Calculated properties

According to Stillinger-Weber (force field), Cd7S5Se2 (No. 119) has a volume per atom of 26 A^3/atom. Measurements on LaPd5 (P6/mmm) find a volume of 17.97 Å³/atom (diffraction). At the PBEsol level, LaPd5 (No. 191) shows a volume per atom of 18 A^3/atom. At the PET-OMat-S (machine-learned potential) level, Na2PtC2 (P-3m1) shows a volume per atom of 19 A^3/atom. Experiment gives BaSnS2 (P21/c) a volume of 28.57 Å³/atom (diffraction). At the PET-OMat-S (machine-learned potential) level, BaSnS2 (No. 14) shows a volume per atom of 31 A^3/atom. According to PET-OMAD-S (machine-learned potential), Ga2Al4AsPSb4 (No. 156) (-2.4% biaxial strain parallel to (0001)) has a volume per atom of 25 A^3/atom. Experiment gives ZrCl4 (P2/c) a volume of 27.82 Å³/atom (diffraction). At the LDA level, zirconium tetrachloride (ZrCl4) (No. 13) shows a volume per atom of 25 A^3/atom. At the r²SCAN level, InGaAs2 (Cm) shows a volume per atom of 26 A^3/atom. At the SevenNet-0+D3(BJ) (machine-learned potential) level, ordered In0.5Ga0.25Al0.25N (No. 82) (+1.5% biaxial strain parallel to (001)) shows a volume per atom of 13 A^3/atom. According to PBEsol, Ge7C (No. 156) has a volume per atom of 20 A^3/atom. At the PET-MAD-S 1.6 (machine-learned potential) level, CoAgZn2 (No. 123) (+0.5% biaxial strain parallel to (001)) shows a volume per atom of 13 A^3/atom. At the PBEsol level, HfSiCSn (P3m1) shows a volume per atom of 18 A^3/atom. According to PBEsol, CaHgF3 (No. 161) has a volume per atom of 16 A^3/atom. At the EAM (force field) level, AuNi2 (No. 139) shows a volume per atom of 13 A^3/atom. According to PBE, Mg4As2O9 (No. 147) (at a pressure of 8 GPa) has a volume per atom of 10 A^3/atom. Experimentally, unstrained RuTe2 (Pnnm) has a volume of 22.66 Å³/atom (diffraction). At the TPSS level, orthorhombic ruthenium ditelluride (+1.2% uniaxial deformation along [100]) shows a volume per atom of 23 A^3/atom. According to PBEsol, ordered Hf0.5Ti0.5Si2 (No. 38) has a volume per atom of 15 A^3/atom. According to PBE, Lu6AuCd (No. 200) (at a pressure of 6 GPa) has a volume per atom of 24 A^3/atom. At the MACE-MPA-0 (machine-learned potential) level, Sn2Pb3Ge5 (I-4m2) shows a volume per atom of 31 A^3/atom. At the MACE-MPA-0 (machine-learned potential) level, Ta4WC5 (No. 166) shows a volume per atom of 11 A^3/atom. According to PBE+D3(BJ), Ga3PAs2 (No. 8) (-1.2% uniaxial deformation along [001]) has a volume per atom of 22 A^3/atom. At the PET-OMat-S (machine-learned potential) level, HfTi2O6 (No. 5) shows a volume per atom of 21 A^3/atom. At the PBE+D3(BJ) level, ordered Hg3P0.5As0.5 (No. 187) (at a pressure of 1 GPa) shows a volume per atom of 22 A^3/atom. According to MACE-MPA-0 (machine-learned potential), Hf4Pt3NiGe4 (No. 160) has a volume per atom of 19 A^3/atom. At the EAM (force field) level, Mo3Co (No. 65) (remark: doubtful: it relaxed to a cell whose proportions differ from the given one's by over 8%) shows a volume per atom of 15 A^3/atom.